Computed values

formula & space group & system & method & result & experimental value \\
\hline
K2PdO2 & Immm & - & r²SCAN+rVV10 & electron effective mass in the lightest direction 1.68 mₑ; m*_DOS,e 12.18 mₑ; CB to CB+1 separation ΔE at the CBM k-point 3.11 eV; minimum energy separation to the next conduction band for states near the CBM 2.47 eV; magnitude of the exchange splitting of the conduction band edge 0.00 eV; smallest principal effective mass of holes 1.00 mₑ & - \\
K₂CdSnS₄ & C2 & - & r²SCAN & density 3.17 g/cc; E_coh per atom 3.26 eV/atom & K2CdSnS4 (monoclinic): density 3.209 g/cm³ (X-ray density) \\
CaGa₂Se₂Br₂ & P3m1 & - & r²SCAN & hole effective mass in the heaviest direction 2.45 mₑ; separation ΔE between the top valence band and the next lower band at the hole band edge 1.16 eV; minimum energy separation to the next conduction band for states near the CBM 0.97 eV; minimum VB1–VB2 splitting over states near the VBM 0.98 eV; electron effective mass averaged in the layer plane from r2SCAN 0.17 mₑ & - \\
InTaO₃ & R3̄ & - & r²SCAN+rVV10 & electron effective mass m* 1.02 mₑ & - \\
CaCN₂ (calcium cyanamide) & R3̄m & - & rev-vdW-DF2 & mean atomic volume 14.4 Å³/atom & volume 14.54 Å³/atom (diffraction) \\
Cs₂NaBiCl₆ (cesium sodium bismuth chloride) & I4/m & - & r²SCAN+rVV10 & mean atomic volume 31.2 Å³/atom & Cs2NaBiCl6 (Fm-3m): volume 31.87 Å³/atom (298 K, diffraction) \\
Tc3B4C & P-6m2 & wavelength: 633, thickness: 10 & r²SCAN & chroma 5; solar absorptance of a flat surface 52 %; light transmittance τv of a layer of thickness 10 nm under daylight illumination 22 %; width of the photon-energy interval showing hyperbolic behaviour 0.00 eV; reflectance contrast between polarisations at 633 nm 1 points & - \\
CaZnTi₂O₆ & P4₂mc & - & r²SCAN with independent particles and HSE06's gap & ε∞ (IPA) 5.21; Vd 18.8; polarization anisotropy of the absorption onset 0.14 eV; maximum theoretical power conversion efficiency (PCE) of a solar absorber layer 500 nm thick 0.1 %; absorption coefficient at 589 nm 0.00 per μm & - \\
BaPb2F6 & Immm & - & r²SCAN & high-frequency dielectric constant ε∞ 2.85; minimum optical phonon frequency at q = 0 42 cm^-1; maximum phonon frequency ω_max at Γ (with NAC) 334 cm^-1; mean wavenumber of the polar vibrational modes 90 cm^-1 & - \\
Cs₂KVF₆ & Fm3̄m & - & r²SCAN+rVV10 & formation energy per atom -3.27 eV/atom & - \\
CaLaIr₄Be₄ & P4/mmm & - & r²SCAN+rVV10 & mean atomic volume 16.1 Å³/atom & - \\
rhombohedral BiI3 & R-3 & - & r²SCAN+rVV10 & mean atomic volume 43.2 Å³/atom & volume 42.23 Å³/atom (diffraction) \\